First-principles data

crystal; symmetry; case; theory; remark; result; observed
Na₃HF₂; No. 71; uniaxial strain ε = +0.8% along [001]; r2SCAN meta-GGA; -; "lattice constant a 3.283 Å; lattice constant b 4.637 Å; lattice constant c 9.948 Å; density 2.368 g/cm³; mean distance to the nearest neighbour 2.308 Å; shortest distance from H to its first shell of neighbours 2.318 Å"; -
Mg3BN3; P4/mmm; -1.2% uniaxial strain along [110]; r2SCAN meta-GGA; -; "lattice constant a 3.068 Å; lattice constant c 7.857 Å; density 2.824 g/cm³; mean distance to the nearest neighbour 1.746 Å; shortest distance from N to its first shell of neighbours 1.340 Å; longest distance from N to its first shell of neighbours 2.189 Å"; Mg3BN3 (hexagonal, Mg3BN3(I), low-pressure phase, P63/mmc): density = 2.4 g/cm³ (calculated from lattice parameters)
Ra₂AuInO₄; No. 123; ε_biax = +0.75% in the (110) plane; HSE06 hybrid DFT; -; "lattice constant a 4.222 Å; lattice constant c 8.630 Å; density 8.938 g/cm³; mean distance to the nearest neighbour 2.265 Å; shortest distance from In to its first shell of neighbours 2.111 Å; longest distance from In to its first shell of neighbours 2.310 Å"; -
ordered In₂S₀.₅Se₀.₅; No. 12; ε_biax = +1% in the (001) plane; r2SCAN meta-GGA; -; "lattice constant a 13.23 Å; lattice constant b 4.124 Å; lattice constant c 7.020 Å; density 5.903 g/cm³; mean distance to the nearest neighbour 2.868 Å; shortest distance from Se to its first shell of neighbours 2.928 Å"; -
RbAgS; No. 194; -; HSE06 hybrid DFT; -; "lattice constant a 4.400 Å; lattice constant c 9.858 Å; density 4.528 g/cm³; mean distance to the nearest neighbour 2.874 Å"; -
AgAlTe2; I-42d; -0.8% uniaxial strain along [110]; r2SCAN meta-GGA; -; "lattice constant a 6.350 Å; lattice constant c 12.16 Å; density 5.283 g/cm³; mean distance to the nearest neighbour 2.672 Å; shortest distance from Te to its first shell of neighbours 2.632 Å; longest distance from Te to its first shell of neighbours 2.796 Å"; unstrained AgAlTe2 (chalcopyrite, I-42d): a = 6.309, c = 11.85 Å (298 K)
Ta₂O₅; No. 65; ε_biax = +2.4% in the (100) plane; HSE06 hybrid DFT; -; "lattice constant a 3.773 Å; lattice constant b 13.33 Å; lattice constant c 3.942 Å; density 7.401 g/cm³; mean distance to the nearest neighbour 1.946 Å; shortest distance from O to its first shell of neighbours 1.911 Å"; unstrained Ta2O5 (phase not stated): density = 8.2 g/cm³ (printed as specific gravity)
KSmSe₂; No. 166; -; GGA-PBEsol; -; "lattice constant a 4.271 Å; lattice constant c 22.45 Å; density 4.880 g/cm³; mean distance to the nearest neighbour 3.009 Å"; -
LuSc3S4F4; I4mm; +1.5% biaxial strain in the (110) plane; r2SCAN meta-GGA; -; "lattice constant a 5.067 Å; lattice constant c 13.46 Å; density 4.942 g/cm³; mean distance to the nearest neighbour 2.429 Å; shortest distance from Sc to its first shell of neighbours 2.285 Å; longest distance from Sc to its first shell of neighbours 2.415 Å"; -
TaOsFeZn; No. 44; -; GGA-PBEsol; -; "lattice constant a 4.268 Å; lattice constant b 4.268 Å; lattice constant c 6.032 Å; density 14.88 g/cm³; mean distance to the nearest neighbour 2.613 Å; mean distance from Os to its 8 nearest neighbours 2.613 Å"; -
ScZnRhO₄; No. 74; ε_biax = +0.75% in the (100) plane; r2SCAN meta-GGA; -; "lattice constant a 6.085 Å; lattice constant b 6.202 Å; lattice constant c 8.469 Å; density 5.761 g/cm³; mean distance to the nearest neighbour 2.008 Å; shortest distance from Rh to its first shell of neighbours 2.073 Å"; -
Cu₃Nb₂O₈; No. 2; -; r2SCAN meta-GGA; not the ground state; "lattice constant a 5.184 Å; lattice constant b 5.468 Å; lattice constant c 6.038 Å; density 5.592 g/cm³; mean distance to the nearest neighbour 1.902 Å"; a = 5.183, b = 5.486, c = 6.014 Å (triclinic, Cu3NbTaO8 type, 300 K, single crystal X-ray diffraction, on the paper's own axes)
CaCd₃Al; No. 107; at 2 GPa; r2SCAN meta-GGA; -; "lattice constant a 4.378 Å; lattice constant c 12.08 Å; density 5.800 g/cm³; mean distance to the nearest neighbour 2.792 Å; mean distance from the Cd site to its first shell of neighbours 2.795 Å"; -
ordered WS₀.₇₅Se₁.₂₅; No. 156; ε_biax = +2.4% in the (0001) plane; r2SCAN+D3(BJ); -; "lattice constant a 3.325 Å; lattice constant c 25.42 Å; density 8.367 g/cm³; mean distance to the nearest neighbour 2.486 Å; shortest distance from Se to its first shell of neighbours 2.534 Å; longest distance from Se to its first shell of neighbours 2.541 Å"; -
TiTaGaC; No. 164; ε_biax = +3% in the (0001) plane; r2SCAN meta-GGA; -; "lattice constant a 3.179 Å; lattice constant c 13.21 Å; density 8.923 g/cm³; mean distance to the nearest neighbour 2.328 Å; shortest distance from Ta to its first shell of neighbours 2.191 Å; longest distance from Ta to its first shell of neighbours 2.191 Å"; -
Cu4O3; I41/amd; -; r2SCAN meta-GGA; -; "lattice constant a 5.803 Å; lattice constant c 9.846 Å; density 6.053 g/cm³; mean distance to the nearest neighbour 1.860 Å"; a = 5.837, c = 9.932 Å, density = 6.04 g/cm³ (paramelaconite, tetragonal)
Ti₂MoPt; No. 123; -; r2SCAN meta-GGA; -; "lattice constant a 3.173 Å; lattice constant c 6.195 Å; density 10.30 g/cm³; mean distance to the nearest neighbour 2.712 Å; mean distance from Ti to its 14 nearest neighbours 2.907 Å"; -
NiAl3; Pmmm; -; r2SCAN meta-GGA; -; "lattice constant a 2.775 Å; lattice constant b 3.621 Å; lattice constant c 5.483 Å; density 4.207 g/cm³; mean distance to the nearest neighbour 2.612 Å"; NiAl3 (Pnma): density = 3.957 g/cm³ (X-ray)
ZnN₂F₂; No. 12; at 0.5 GPa; rVV10; -; "lattice constant a 5.571 Å; lattice constant b 3.214 Å; density 3.166 g/cm³; mean distance to the nearest neighbour 1.695 Å; shortest distance from F to its first shell of neighbours 2.088 Å; longest distance from F to its first shell of neighbours 2.090 Å"; -
La3AlO; Pm-3m; -; r2SCAN meta-GGA; -; "lattice constant a 5.039 Å; density 5.968 g/cm³; mean distance to the nearest neighbour 2.728 Å; shortest distance from Al to its first shell of neighbours 3.563 Å; longest distance from Al to its first shell of neighbours 3.563 Å"; a = 5.032 Å (X-ray powder diffraction)
Hf₂ZrSe₄Te₂; No. 156; at 1 GPa; r2SCAN+rVV10; -; "lattice constant a 3.802 Å; lattice constant c 18.92 Å; density 7.146 g/cm³; mean distance to the nearest neighbour 2.715 Å; shortest distance from Te to its first shell of neighbours 2.871 Å; longest distance from Te to its first shell of neighbours 2.895 Å"; -
AlBP₂; No. 156; uniaxial strain ε = -1% along [11-20]; r2SCAN meta-GGA; -; "lattice constant a 3.506 Å; lattice constant c 5.994 Å; density 2.612 g/cm³; mean distance to the nearest neighbour 2.083 Å; shortest distance from Al to its first shell of neighbours 2.256 Å; longest distance from Al to its first shell of neighbours 2.374 Å"; -
ordered ScIn₀.₅Ga₀.₅O₃; No. 164; at 6 GPa; HSE06 hybrid DFT; -; "lattice constant a 3.332 Å; lattice constant c 12.22 Å; density 5.236 g/cm³; mean distance to the nearest neighbour 2.038 Å; shortest distance from O to its first shell of neighbours 1.924 Å; longest distance from O to its first shell of neighbours 2.185 Å"; -
ZrVO4; Pc; -; r2SCAN meta-GGA; -; "lattice constant a 4.882 Å; lattice constant b 4.945 Å; lattice constant c 5.358 Å; density 5.322 g/cm³; mean distance to the nearest neighbour 1.893 Å; β of the conventional cell 95.95 °"; -